Calculated properties

r²SCAN with independent particles and HSE06's gap, where absorption reaches 1 per μm run on Sr2Si5N8 [Pmn21], on the r2SCAN structure finished: computed E_g (optical) = 4.71 eV; vs expt.: optical gap 4.4 eV (approximate, reflection spectrum)
r²SCAN+rVV10 with independent particles and HSE06's gap, where absorption reaches 1 per μm run on wurtzite cadmium sulfide, r2SCAN+rVV10 optimized structure finished: computed E_g (optical) = 2.26 eV; vs expt.: band gap 2.42 eV (wurtzite, at Γ)
r²SCAN with independent particles and HSE06's gap, where absorption reaches 1 per μm run on Cu2CdSiS4 [Pmn2_1], based on the r2SCAN crystal structure finished: computed E_g (optical) = 2.51 eV; vs expt.: band gap 2.45 eV (wurtz-stannite, 300 K, indirect)
G0W0 and the Wannier-Mott model, for the lowest exciton, which may be dark or indirect run on zirconium triselenide (ZrSe3) [P2_1/m], r2SCAN+rVV10 optimized structure (remark: estimated for the indirect exciton, with the direct one at 1.50 eV, and with the binding by the Wannier–Mott model) finished: computed E_g (optical) = 1.24 eV; vs expt.: optical gap 1.2 eV (ZrSe3 type, optical absorption)
r²SCAN+rVV10 with independent particles and HSE06's gap, where absorption reaches 1 per μm run on Cs2HgSn3Se8 (cesium mercury tin selenide) [P2_12_12_1], r2SCAN+rVV10 optimized structure finished: computed E_g (optical) = 1.95 eV; vs expt.: band gap 1.96 eV (orthorhombic)
r²SCAN with independent particles and HSE06's gap, where absorption reaches 1 per μm run on pyrite-type osmium disulfide, based on the r2SCAN crystal structure (remark: by direct transitions alone, 0.84 eV above the indirect gap) finished: computed E_g (optical) = 1.61 eV; vs expt.: optical gap 2.0 eV (298 K)
G0W0 and the Bethe-Salpeter equation, for the lowest exciton, which may be dark or indirect run on 1T-zirconium disulfide [P-3m1], r2SCAN+rVV10 optimized structure (remark: estimated for the indirect exciton, with the direct one at 2.44 eV) finished: computed E_g (optical) = 1.77 eV; vs expt.: band gap 1.68 eV (1T octahedral layered)
G0W0 and the Bethe-Salpeter equation, for the lowest exciton, which may be dark or indirect run on CsTa3O6(SeO3)2 [P-3m1], based on the r2SCAN crystal structure finished: computed E_g (optical) = 3.93 eV
r²SCAN+rVV10 with independent particles and HSE06's gap, where absorption reaches 1 per μm run on rubidium tetrachloroaurate (RbAuCl4) [C2/c], r2SCAN+rVV10 optimized structure finished: computed E_g (optical) = 3.22 eV; vs expt.: optical gap 2.37 eV (layered ABX4 type, monoclinic, powder absorption spectroscopy)
G0W0 and the Bethe-Salpeter equation, for the lowest exciton, which may be dark or indirect run on SnP2S6 [R3], r2SCAN+rVV10 optimized structure (remark: estimated for the indirect exciton, with the direct one at 2.38 eV) finished: computed E_g (optical) = 2.15 eV; vs expt.: band gap 2.3 eV (layered rhombohedral R3, single crystal, UV-Vis-NIR transmission)
r²SCAN+rVV10 with independent particles and HSE06's gap, where absorption reaches 1 per μm run on Na2ZnGe2Se6 [I4/mcm], on the r2SCAN+rVV10 structure (remark: by direct transitions alone, 0.63 eV above the indirect gap) finished: computed E_g (optical) = 2.86 eV; vs expt.: Na2ZnGe2Se6 (tetragonal): band gap 2.36 eV
r²SCAN+rVV10 with independent particles and HSE06's gap, where absorption reaches 1 per μm run on vacancy-ordered double perovskite cesium tellurium bromide, r2SCAN+rVV10 optimized structure (remark: by direct transitions alone, 0.30 eV above the indirect gap) finished: computed E_g (optical) = 2.81 eV; vs expt.: optical gap 1.9 eV (powder, absorption edge)
r²SCAN+rVV10 with independent particles and HSE06's gap, where absorption reaches 1 per μm run on 2D layered perovskite cesium antimony iodide, r2SCAN+rVV10 optimized structure finished: computed E_g (optical) = 1.93 eV; vs expt.: band gap 2.05 eV (layered perovskite)
r²SCAN with independent particles and HSE06's gap, where absorption reaches 1 per μm run on tetragonal KN3 [I4/mcm], on the r2SCAN structure finished: computed E_g (optical) = 5.88 eV
r²SCAN+rVV10 with independent particles and HSE06's gap, where absorption reaches 1 per μm run on cubic perovskite cesium tin chloride, r2SCAN+rVV10 optimized structure finished: computed E_g (optical) = 1.17 eV; vs expt.: optical gap 2.83 eV (at room temperature, by diffuse reflectance, on a powder)
G0W0 and the Bethe-Salpeter equation, for the lowest exciton, which may be dark or indirect run on rock salt calcium selenide, r2SCAN+rVV10 optimized structure (remark: estimated for the indirect exciton, with the direct one at 4.77 eV) finished: computed E_g (optical) = 3.74 eV; vs expt.: band gap 3.85 eV